Simulation summary

With MACE-MPA-0 (machine-learned potential), we obtain for AuCoIn4 (space group R-3m) a bulk modulus of 70 GPa. With AM05, we obtain for Pb2SSe (space group P4/mmm) a bulk modulus of 53 GPa. Calculations on In3Al2As4Sb (space group R3m) with DFT (PBE) yield a bulk modulus of 51 GPa. With SevenNet-l3i5 (machine-learned potential), we obtain for Ag2AlGaO4 (space group P-3m1) a bulk modulus of 145 GPa. Calculations on BaMgN2Na2O8 (space group P-3) with MACE-MPA-0+D3(BJ) (machine-learned potential) yield a bulk modulus of 66 GPa. Calculations on CoNi2Pd (space group C2/m) with EAM (force field) yield a bulk modulus of 159 GPa. With SevenNet-l3i5 (machine-learned potential), we obtain for Pb2TiVO6 (space group P4/mmm) a bulk modulus of 163 GPa. Calculations on rock-salt ZrN (space group Fm-3m) with DFT (r2SCAN) yield a bulk modulus of 264 GPa. As measured, it has a bulk modulus of 216 GPa (single crystal, from measured single-crystal elastic constants). Calculations on O3W (space group Cmcm) with PBE+U yield a bulk modulus of 148 GPa. In experiments on O3W (P21/c), the bulk modulus is 27 GPa. Calculations on N3NbTiZr (space group Imm2) with MACE-MPA-0 (machine-learned potential) yield a bulk modulus of 267 GPa. With EAM (force field), we obtain for Al3Co2FeNi2 (space group I4mm) a bulk modulus of 117 GPa. With DFT-LDA, we obtain for Mo4SSeTe6 (space group Pm) a bulk modulus of 46 GPa.